Calculated properties

TiVO4 in P21/c | PBEsol (remark: doubtful) | density of electronic states g(E) within roughly 0.4 eV on either side of the Fermi level 0.416 states/eV per atom | spin polarisation in the vicinity of the Fermi level 78.25 %
GaAl3O6 in R3 | GW (G₀W₀@PBE) | calculated direct gap E_g,dir 7.864 eV; vs lab value: GaAl3O6 (alloy, R-3c): band gap = 7.88 eV (film, XPS energy-loss onset)
CaPd5 in P6/mmm | vdW-DF-cx | V/N 17.6 Å³ per atom; vs lab value: volume = 16.15 Å³/atom (diffraction)
V6PN2 in P312 | PW91 | formation enthalpy -0.69 eV atom⁻¹
SiGe in P3m1 | Tersoff (force field) | shear modulus (VRH average) 56.24 GPa | E_VRH 138.6 GPa | elastic constant C11 169.1 GPa | elastic constant C12 50.17 GPa | elastic constant C13 40.49 GPa | elastic constant C33 176.2 GPa
Ga3AlN4 in P3m1 | PET-OMat-S (machine-learned potential) | V/N 11.5 Å³ per atom
TaNb5AsP5 in Cm | optB88-vdW (remark: doubtful: it includes the strain energy of another functional's geometry) | formation enthalpy -0.90 eV atom⁻¹
CuBiSCl2 in Cmcm | PBE+D3(BJ) | formation enthalpy -0.70 eV atom⁻¹
Mg7Mn in Fm-3m | r2SCAN+rVV10 (remark: not the ground state) | calculated VBM–CBM gap 0.00 eV
zinc silicon nitride (ZnSiN2) in P3m1, sheared by +2.25% between the [11-20] and [1-100] axes | PBE | elastic strain energy 1.583 meV per atom | shearing stress 2.097 GPa
Cd2SeTe in P3m1, +1.5% biaxial strain in the (0001) plane | HSE06@PBE | calculated direct gap E_g,dir 0.868 eV
InGa3Se2S2 in P3m1, -1.5% uniaxial deformation along [1-100] | MACE-MPA-0+D3(BJ) (machine-learned potential) | elastic strain energy 1.356 meV per atom | applied uniaxial stress (σ > 0 for tension) -1.184 GPa
CuSn3O4 in Fmm2 | PBE+D3(BJ) | largest on-site spin moment 0.450 μ_B
Ba2AlTaO6 in Fm-3m | PBEsol | volumetric mass density 7.681 g/cm^3 | mean nearest-neighbor separation 2.139 angstrom | unit-cell edge length a 7.939 angstrom | average of the 6 shortest interatomic distances from the Al site 1.968 angstrom
LaScFe4 in F-43m | revPBE | net magnetization 1.17 μB/atom
Mn2SSe in P-6m2, at 20 GPa | PBE | net magnetization 0.00 μB/atom
InGa2Bi3 in P3m1 | PBE | formation enthalpy 0.02 eV atom⁻¹
Ti4CN in I-4m2 | PBEsol | V/N 12.7 Å³ per atom
rutile tin(IV) oxide in P42/mnm | rev-vdW-DF2 | V/N 12.7 Å³ per atom; vs lab value: volume = 11.97 Å³/atom (diffraction)
SnSi4C5 in P3m1 | PBE | V/N 11.6 Å³ per atom
rock-salt PbTe in Fm-3m, -0.5% biaxial strain in the (001) plane | PET-OMat-S (machine-learned potential) | elastic strain energy 0.541 meV per atom | average in-plane normal stress (+ tensile, − compressive) -0.496 GPa
CdHgSe2 in P3m1, +2.4% uniaxial deformation along [1-100] | PBE (remark: without LO-TO splitting) | maximum zone-center phonon frequency (no LO-TO splitting) 168 cm⁻¹
pyrophanite (MnTiO3) in R-3 | rev-vdW-DF2+U | net magnetization 0.00 μB/atom
GeSb2SeTe3, sheet, -2.4% biaxial strain in its plane | RPBE | electron effective mass m* 0.24 m_0